Experimentally, CaTa4O11 (P6322) has a static permittivity of 52.3 (along c, LCR meter).
Q: What does B3LYP give for CaTa4O11 [P6322]?
A: The static dielectric constant ε0 is 41.9.

As measured, Si (Fd-3m) has a static permittivity of 12 (298 K).
Task: estimate the HSEsol result for Si.
Answer: static dielectric constant ε0 11.3